Computed values

formula & space group & case & theory & remark & result & measured \\
\hline
TaSbO5 & Pm & at 12 GPa & PBE & - & computed minimum vertical band gap 3.548 eV & - \\
Mg3FeSi2O8 & Pmc21 & +1% biaxial strain in the (001) plane & PBEsol & - & cell volume per atom 10.6 Å³/atom & - \\
Pb4Sb2S5Te2 & R-3m & -0.8% uniaxial strain along [1-100] & r2SCAN & - & mh* (harmonic average over directions) 0.140 m₀ & - \\
Al3Mn2Y & P6/mmm, No. 191 & - & LDA (VWN) & - & DOS near EF (about ±0.4 eV) 0.906 states/eV per atom; spin polarization near the Fermi level -26.54 %; maximum atom-resolved spin moment 2.346 μ_B & - \\
SiO2 & C2 & - & r2SCAN & - & electron effective mass 0.58 m₀ & SiO2 (amorphous): electron mass 0.5 m_e (film, tunnelling effective mass, thermally grown thin oxide, Fowler-Nordheim tunnelling) \\
FeZrSr2O6 & Fm-3m, No. 225 & uniaxial strain ε = -1.6% along [110] & PBEsol & - & net spin moment 0.20 μ_B/atom & - \\
Ga7PAs6 & R3, No. 146 & - & PBEsol+D3(BJ) & - & mh* (harmonic average over directions) 0.088 m₀ & - \\
TmN & Fm-3m & - & MACE-MPA-0 (machine-learned potential) & - & cell volume per atom 13.9 Å³/atom & volume 13.90 Å³/atom (diffraction) \\
MnK2P2O7 & P-421m, No. 113 & - & PBE+U & - & net spin moment 0.00 μ_B/atom & - \\
wurtzite HgTe & P63mc & - & PET-MAD-S 1.6+D3(BJ) (machine-learned potential) & - & lowest zone-center optical phonon frequency (negative if imaginary) 20.24 cm⁻¹ & - \\
Ga3AsSb2 & P3m1, No. 156 & in the In3AsSb2 lattice & PBEsol & - & average distance from each atom to its closest neighbor 2.711 Å; ⟨d⟩ from the Ga site to its 4 NNs 2.764 Å & - \\
ScYLa2Be4O10 & P1, No. 1 & uniaxial strain ε = -3% along [001] & HSE06 & - & computed bandgap energy 6.09 eV & - \\
Ru3Ta & Pm-3m, No. 221 & - & PBE & - & K0 277 GPa & - \\
InAuI4 & P-3m1, No. 164 & - & PBE+D3(BJ) & - & calculated density 6.788 g/cm3; average distance from each atom to its closest neighbor 3.008 Å; a 4.213 Å; unit-cell parameter c 26.08 Å; ⟨d⟩ from the Au site to its 6 NNs 2.926 Å & - \\
PbSi2Ge3 & Cm, No. 8 & - & PBEsol & - & calculated density 5.492 g/cm3; average distance from each atom to its closest neighbor 2.444 Å; a 17.96 Å; lattice parameter b 4.054 Å; unit-cell parameter c 8.225 Å; β angle of the conventional unit cell 103.6 degrees & - \\
NiZr3Si4 & Pm, No. 6 & - & revPBE & doubtful: it includes the strain energy of another functional's geometry & E_form -0.61 eV/atom & - \\
Zn2SiGeP4 & Pc, No. 7 & - & LDA & - & E_form -0.27 eV/atom & - \\
Al2GaScN4 & Pm, No. 6 & -1.6% biaxial strain parallel to (001) & HSE06 & - & computed bandgap energy 4.41 eV & - \\
rhombohedral arsenic & - & uniaxial strain ε = +2.4% along [1-100] & PBE+D3(BJ) & - & cell volume per atom 21.1 Å³/atom & unstrained As (R-3m): volume 21.52 Å³/atom (299 K, diffraction) \\
AuCsTe & Pmma, No. 51 & -1.2% biaxial strain parallel to (001) & PET-OMat-S+D3(BJ) (machine-learned potential) & - & cell volume per atom 38.8 Å³/atom & unstrained AuCsTe (Pmma): volume 39.55 Å³/atom (diffraction) \\
GeSi3 & R3m & +1.5% biaxial strain in the (0001) plane & PBEsol & without LO-TO splitting & highest phonon wavenumber at q = 0 (without LO–TO splitting) 475 cm⁻¹ & Si0.75Ge0.25 (diamond-type random alloy, Fd-3m): highest zone-centre phonon 502 cm⁻¹ (film, 300 K, Raman scattering) \\
GaCa4LiAs4 & Cm, No. 8 & uniaxial strain ε = +0.8% along [001] & PBE & - & a 15.99 Å; lattice parameter b 4.232 Å; unit-cell parameter c 7.284 Å; calculated density 3.616 g/cm3; average distance from each atom to its closest neighbor 2.685 Å; minimum first-shell coordination distance d_min of As 2.476 Å & - \\
Ga2NiMn2Lu & P-62m, No. 189 & - & PBE & - & E_form -0.26 eV/atom & - \\
LaScO3 & P3m1 & - & LDA (VWN) & - & mh* (harmonic average over directions) 1.996 m₀ & - \\